Q: What does GGA-PBEsol give for PbSiO3 (space group Amm2)?
A: The average volume per atom is 12.5 Å³ per atom.
Experimentally, PbSiO3 (P2/c) has a volume of 14.79 Å³/atom (diffraction).

Task: estimate the optB86b-vdW result for tetragonal Ta₄RhAl (space group I422, tetragonal).
Answer: average volume per atom 17.0 Å³ per atom

Task: estimate the PET-MAD-S 1.6 (machine-learned potential) result for Pt4Cu3 (space group R3).
Answer: average volume per atom 13.9 Å³ per atom

Task: estimate the r²SCAN result for BaCdSbF (space group P4/nmm).
Answer: average volume per atom 26.1 Å³ per atom
Experiment gives it a volume of 25.53 Å³/atom (200 K, diffraction).

Task: estimate the GGA-PBEsol result for CuAg5 (space group Cmmm) (-3% biaxial strain in the (001) plane).
Answer: average volume per atom 15.5 Å³ per atom

Task: estimate the DFT-LDA result for tetragonal germania (GeO₂) (space group I4₁/amd, tetragonal).
Answer: average volume per atom 10.5 Å³ per atom
Measurements on GeO2 (P42/mnm) find a volume of 9.20 Å³/atom (diffraction).

Q: What does PET-MAD-S 1.6 (machine-learned potential) give for SC16 gallium(III) arsenide (space group Pa3̄, cubic) (-3% uniaxial deformation along [111])?
A: The average volume per atom is 20.8 Å³ per atom.
In experiments on unstrained GaAs (F-43m), the volume is 22.59 Å³/atom (diffraction).

Q: What does AM05 give for monoclinic CuMgAlSe₃ (space group Cm, monoclinic)?
A: The average volume per atom is 23.5 Å³ per atom.

Q: What does MACE-MPA-0 (machine-learned potential) give for trigonal Cr₂Ru (space group P3̄m1, trigonal)?
A: The average volume per atom is 12.7 Å³ per atom.

Q: What does r²SCAN give for CuLi2InF6 (space group R3)?
A: The average volume per atom is 11.1 Å³ per atom.

Q: What does PET-OMat-S (machine-learned potential) give for monoclinic Y₂V₂CSi₂ (space group C2/m, monoclinic)?
A: The average volume per atom is 16.9 Å³ per atom.

Task: estimate the r²SCAN result for tetragonal Pd₂Co₃Pt₂Ni (space group I4̄m2, tetragonal).
Answer: average volume per atom 13.3 Å³ per atom

Task: estimate the SOGGA11 result for monoclinic Y₂WMoSi₂C (space group Cm, monoclinic).
Answer: average volume per atom 18.0 Å³ per atom

Q: What does r²SCAN give for hexagonal Nb₃MoCo₃Al (space group P6̄m2, hexagonal)?
A: The average volume per atom is 14.4 Å³ per atom.

Task: estimate the GGA-PBEsol result for hexagonal silicon dioxide (SiO₂) (space group P6₂22, hexagonal) (-2.4% uniaxial deformation along [0001]).
Answer: average volume per atom 13.7 Å³ per atom
Measurements on unstrained SiO2 (P6222) find a volume of 13.23 Å³/atom (diffraction).

Q: What does MACE-MPA-0 (machine-learned potential) give for monoclinic SnGe₅ (space group P2₁/m, monoclinic) ((001) biaxial strain, ε = +1%)?
A: The average volume per atom is 25.5 Å³ per atom.

Q: What does PET-MAD-S 1.6 (machine-learned potential) give for monoclinic Pb₇S₅Se₂ (space group C2/m, monoclinic) ((001) biaxial strain, ε = -1.5%)?
A: The average volume per atom is 27.1 Å³ per atom.

Task: estimate the MACE-MPA-0 (machine-learned potential) result for rhombohedral Ga₃Al₄P₆As (space group R3m, rhombohedral) ((0001) biaxial strain, ε = +1.2%).
Answer: average volume per atom 21.5 Å³ per atom

Task: estimate the r²SCAN result for BaCu3O4 (space group Cmmm).
Answer: average volume per atom 15.0 Å³ per atom
As measured, it has a volume of 14.97 Å³/atom (diffraction).

Task: estimate the PET-MAD-S 1.6 (machine-learned potential) result for NaNbWO6 (space group P-421m) (-1% biaxial strain in the (001) plane).
Answer: average volume per atom 12.3 Å³ per atom

Task: estimate the HSE result for rhombohedral Ba₃ZnS₄ (space group R3̄c, rhombohedral).
Answer: average volume per atom 29.2 Å³ per atom

Q: What does DFT-LDA give for In2AlP2As (space group P3m1)?
A: The average volume per atom is 23.9 Å³ per atom.

Q: What does MACE-MPA-0+D3(BJ) (machine-learned potential) give for monoclinic C2S (Ca₂SiO₄) (space group P2₁/m, monoclinic)?
A: The average volume per atom is 13.1 Å³ per atom.
As measured, Ca2SiO4 (P21/c) has a volume of 12.38 Å³/atom (diffraction).

Task: estimate the r²SCAN result for monoclinic Ni₂BiSbAs₂ (space group P2₁, monoclinic).
Answer: average volume per atom 18.7 Å³ per atom

Q: What does HSE give for cubic NbMn₄Co (space group F4̄3m, cubic) (remark: doubtful: the cell isn't fully relaxed)?
A: The average volume per atom is 17.1 Å³ per atom.

Task: estimate the HSE result for orthorhombic Pb₂BiInS₅ (space group Cmc2₁, orthorhombic).
Answer: average volume per atom 25.6 Å³ per atom

Q: What does r²SCAN give for orthorhombic BWO (Bi₂WO₆) (space group Aea2, orthorhombic)?
A: The average volume per atom is 14.0 Å³ per atom.
As measured, Bi2WO6 (Pca21) has a volume of 13.55 Å³/atom (diffraction).

Task: estimate the HSE result for CoAuCu2In8 (space group I4/mmm).
Answer: average volume per atom 21.3 Å³ per atom

Task: estimate the HISS result for orthorhombic Sr₄Hg₃Ga (space group Pmm2, orthorhombic).
Answer: average volume per atom 33.5 Å³ per atom

Q: What does r²SCAN give for tetragonal MgNiC₂ (space group P4/nmm, tetragonal)?
A: The average volume per atom is 10.3 Å³ per atom.

Q: What does MACE-MPA-0 (machine-learned potential) give for hexagonal Ag₁₂Al₅In (space group P6̄2m, hexagonal)?
A: The average volume per atom is 17.3 Å³ per atom.

Task: estimate the vdW-DF3-opt1 result for monoclinic TeAsI (space group C2/m, monoclinic).
Answer: average volume per atom 31.2 Å³ per atom